{"compound": "Ca4Zn2As2Te3", "space_group": "#164", "method": "HSE", "volume [Å³/atom]": 27.0}
{"compound": "Cs2TcO3F3", "space_group": "#36", "method": "derived from HSE06, and from the study of self-trapping (r2SCAN+rVV10, with the carrier's self-interaction removed)", "theoretical band gap minus the self-trapped hole level depth [eV]": 1.75}
{"compound": "LiBS2 (lithium metathioborate)", "space_group": "#122", "method": "r²SCAN", "electron density-of-states effective mass [m_0]": 0.43, "hole density-of-states effective mass [m_0]": 0.53, "minimum CB to CB+1 separation ΔE_min around the CBM [eV]": 2.35, "effective electron mass mn* in the direction of lowest mass [m_0]": 0.31, "effective electron mass mn* in the direction of largest mass [m_0]": 0.51, "magnitude of the exchange splitting of the conduction band edge [eV]": 0.00}
{"compound": "Li2Mg3Ge2Se8", "space_group": "#81", "method": "r²SCAN", "magnetic moment [Bohr magnetons per atom]": 0.00}
{"compound": "CdBeTe2", "space_group": "#122", "method": "a search for surface states (r2SCAN)", "remark": "may differ on a face or cut of like energy", "theoretical portion of the bandgap spanned by surface states [eV]": 0.02, "theoretical intrusion of filled surface bands into the bulk gap [eV]": 0.00, "theoretical extent of unoccupied surface states into the band gap [eV]": 0.02}
{"compound": "KBaHf6N9", "space_group": "#149", "method": "r²SCAN", "volume [Å³/atom]": 14.7}
{"compound": "Na2Ge2Se5", "space_group": "Cmcm", "method": "r2SCAN+rVV10", "volume [Å³/atom]": 27.2, "lab value": "volume 27.66 Å³/atom (diffraction)"}
{"compound": "AuReN2", "space_group": "#131", "system": "(1 0 1) surface", "method": "r²SCAN", "surface energy per unit area [J m-2]": 0.40}
{"compound": "Y2GeO5", "space_group": "C2/c", "method": "r²SCAN", "ΔHf [eV/atom]": -3.18}
{"compound": "KLi8CuCo5Si5O20", "space_group": "#9", "method": "r2SCAN+U", "modulus of rigidity [GPa]": 39, "E [GPa]": 100}
{"compound": "GaAlSb2", "space_group": "I-42d", "method": "r2SCAN+rVV10", "magnetic moment [Bohr magnetons per atom]": 0.00}
{"compound": "MgBe2Zn2Po5", "space_group": "#5", "method": "r2SCANh", "ΔHf [eV/atom]": -0.38}
{"compound": "Li2Ag8Pb5Mg5S20", "space_group": "#82", "system": "(1 2 1) surface", "method": "r2SCAN+rVV10", "surface energy per unit area [J m-2]": 0.57}
{"compound": "ThSb3N", "space_group": "#11", "method": "LDA", "volume [Å³/atom]": 24.8}
{"compound": "K2Sc4SnS8", "space_group": "#12", "method": "r2SCAN+rVV10", "density [g/cm³]": 3.08, "atomisation energy per atom [eV/atom]": 5.00}
{"compound": "Ti5N6", "space_group": "#115", "method": "r²SCAN", "volume [Å³/atom]": 10.7}
{"compound": "PdIn32Sn8S31", "space_group": "#146", "method": "HSEsol", "theoretical bandgap energy [eV]": 2.39}
{"compound": "ziesite (copper(II) pyrovanadate)", "system": "(1 1 -1) surface", "method": "r2SCAN+U+rVV10", "surface energy per unit area [J m-2]": 0.73}
{"compound": "ordered MgIn0.2Al1.8Te4", "space_group": "#82", "method": "r2SCAN+rVV10", "theoretical bandgap energy [eV]": 2.33}
{"compound": "Sr5Si2N6", "space_group": "#12", "method": "HSE", "theoretical smallest direct gap [eV]": 2.78, "theoretical electronic band gap Eg with SOC included [eV]": 2.60}
{"compound": "Rb2Ba2Te3", "space_group": "#199", "method": "HSE", "theoretical bandgap energy [eV]": 2.93}
{"compound": "SrSnN2", "space_group": "R-3m", "method": "r2SCAN+rVV10", "theoretical bandgap energy [eV]": 1.56}
{"compound": "Li4Pb", "space_group": "#87", "method": "r2SCAN+rVV10", "density [g/cm³]": 4.18, "formation energy ΔEcp relative to the most competing phases [meV/atom]": 18, "atomisation energy per atom [eV/atom]": 2.25, "DOS(EF) [per eV per atom]": 0.15}
{"compound": "Ag15CuCd8Ge8OSe31", "space_group": "#1", "method": "HSEsol", "theoretical bandgap energy [eV]": 0.81}
{"compound": "BaPaTaO6", "space_group": "#149", "method": "r2SCAN, of the electrons alone, at long wavelengths", "birefringence Δn": 0.302, "refractive index (RI)": 1.940}
{"compound": "ordered Zr0.5Ti0.5N", "space_group": "#194", "system": "(10-13) surface", "method": "r²SCAN", "vacuum work function [eV]": 2.87}
{"compound": "Sc5AsS6", "space_group": "#1", "method": "r²SCAN", "volume [Å³/atom]": 21.3}
{"compound": "ordered ZnSn0.5Si0.5N2", "space_group": "#31", "method": "r2SCAN+rVV10", "density [g/cm³]": 5.95, "formation energy ΔEcp relative to the most competing phases [meV/atom]": 19, "atomisation energy per atom [eV/atom]": 4.42}
{"compound": "NaLa(O2)2", "space_group": "#2", "method": "r²SCAN", "bulk modulus B [GPa]": 82}
{"compound": "Sc35Al12N25", "space_group": "#12", "method": "r²SCAN", "ΔHf [eV/atom]": -1.63}
{"compound": "BaLuGaO2S2", "space_group": "#62", "method": "an estimate of Ce³⁺'s light (r2SCAN+U ΔSCF and a learned potential's force constants)", "estimated ΔE_Stokes(Ce³⁺) [eV]": 0.29, "estimated FWHM of each of the two Ce³⁺ emission bands at 300 K [meV]": 220}
{"compound": "Cu4ScSe4", "space_group": "#164", "system": "(0001) surface", "method": "r²SCAN", "vacuum work function [eV]": 5.40}